According to LAK, AuInTeSe in #160 has a calculated band gap of 0.0 eV.
According to GGA-PBEsol, TiNbO4 in #119 (+3.38% shear strain between [100] and [001]) has a net moment of 0.1 μB/atom.
At the GGA-PBEsol level, HfSi3C2Ge2 in #6 shows a density of states within about 0.2 eV of the Fermi level of 0.150 states/eV per atom.
According to MACE-MPA-0 (machine-learned potential), CoNiAl2 in #10 (-1.5% biaxial strain in the (010) plane) has a volume of 12 Å³/atom.
According to WC, MgBe2N2 in #164 has a mean electron mass of 0.49 m_e.
According to GGA-PBEsol, Pb3Si5 in Amm2 (on the lattice of Sn3Si5) has a mean distance to the nearest neighbour of 2.447 Å and a mean distance from the Pb site to its 4 nearest neighbours of 2.656 Å.
At the r²SCAN level, Mo3C in #62 shows a density of states within about 0.4 eV of the Fermi level of 0.545 states/eV per atom.
According to MACE-MPA-0 (machine-learned potential), Sr2TiNbO6 in #123 (-3% biaxial strain in the (001) plane) has a volume of 12 Å³/atom.
According to LAK, ZrSi3O8 in #71 has a hole mass (harmonic mean over directions) of 1.635 m_e.
According to rVV10, BiBr in C2/m has a lowest optical phonon at the zone centre (negative if imaginary) of 24.06 cm⁻¹.
According to AM05, Pb2HfZrO6 in Fm-3m (remark: doubtful: it includes the strain energy of another functional's geometry) has an energy of formation of -2.4 eV/atom.
At the GGA-PBE level, FeAlNP in P3m1 (remark: not the ground state) shows a volume of 15 Å³/atom.
At the GGA-PBE level, Li2BiNbO6 in Amm2 (+3% uniaxial strain along [010]) shows a hole mass (harmonic mean over directions) of 2.994 m_e, an energy relative to the unstrained cell of 1.915 meV/atom and a uniaxial stress, positive in tension of 1.402 GPa.
According to GFN1-xTB (tight binding), tungsten trisulphide in #140 (at 3 GPa) has a density of states within about 0.4 eV of the Fermi level of 0.279 states/eV per atom and an enthalpy relative to the P4/nmm structure of -214.2 meV/atom.
According to PBE+D3(BJ), GaNbS4 in #187 has a volume of 18 Å³/atom.
According to SevenNet-0 (machine-learned potential), CoRh2Ni3Al6 in Pmm2 has a volume of 13 Å³/atom.
According to GGA-PBEsol, Hf3Nb2Cr3N8 in #6 (+3% biaxial strain in the (100) plane) has a lattice constant a of 5.328 Å, a lattice constant b of 3.184 Å, a lattice constant c of 10.10 Å, a density of 9.757 g/cm³, a mean distance to the nearest neighbour of 2.115 Å and a shortest distance from Cr to its first shell of neighbours of 2.046 Å.
At the HSEsol level, Al2PAs in #31 shows a calculated band gap of 2.3 eV.
At the MACE-MPA-0 (machine-learned potential) level, Sc2GeSiO7 in Cm shows a bulk modulus of 148 GPa.
At the GGA-PBE level, Ba2OI2 in Cmmm (+2% uniaxial strain along [010], other dimensions held) shows a mean distance to the nearest neighbour of 3.073 Å, a shortest distance from Ba to its first shell of neighbours of 2.632 Å and a longest distance from Ba to its first shell of neighbours of 2.632 Å.
At the PET-MAD-S 1.6 (machine-learned potential) level, LaCuPCl in R3m (remark: without LO-TO splitting) shows a top optical phonon of 409 cm-1.
According to SevenNet-0 (machine-learned potential), ScZn2Ge in #123 (remark: without LO-TO splitting) has a top optical phonon of 228 cm-1.
At the rev-vdW-DF2 level, Ni2OSI2 in Pmm2 shows a density of states within about 0.2 eV of the Fermi level of 0.554 states/eV per atom.
At the PBE+D3(BJ) level, NbW3S7Se in #6 (+1% biaxial strain in the (001) plane) shows a longest distance from W to its first shell of neighbours of 2.546 Å and a strain normal to the (001) plane of -0.263 %.
According to CHGNet 0.3.0 (machine-learned potential), MgZnAl4O8 in #216 (+1.5% biaxial strain in the (111) plane) has a volume of 10 Å³/atom.
According to r²SCAN, CdSc2SnO6 in #187 has a volume of 13 Å³/atom.
According to GGA-PBEsol, YFO in #194 (remark: not the ground state) has a volume of 12 Å³/atom. Experimentally, YFeO3 (Pnma) has a volume of 11.19 Å³/atom (diffraction).
According to r2SCAN+rVV10, ferrous selenide in #67 (+3% uniaxial strain along [010]) has a net moment of 0.0 μB/atom.
At the HSE06@PBE level, Sr3SiSe in #156 shows a calculated band gap of 1.0 eV.
According to MACE-MPA-0 (machine-learned potential), SnSi3C4 in P-43m (-3.6% uniaxial strain along [111], other dimensions held) has an energy relative to the unstrained cell of 18.65 meV/atom and a uniaxial stress, positive in tension of -14.69 GPa.
According to GGA-PBE, Mn3Co6Ga2Ge in #164 has a lattice constant a of 4.044 Å, a lattice constant c of 9.906 Å, a density of 8.644 g/cm³, a mean distance to the nearest neighbour of 2.460 Å, a shortest distance from Ge to its first shell of neighbours of 2.450 Å and a longest distance from Ge to its first shell of neighbours of 2.468 Å.
According to r²SCAN, Pd3Nb2Se8 in #55 (+2% biaxial strain in the (001) plane, other dimensions held) has a hole mass (harmonic mean over directions) of 0.802 m_e, an energy relative to the unstrained cell of 2.134 meV/atom and a mean in-plane stress, positive in tension of 0.862 GPa.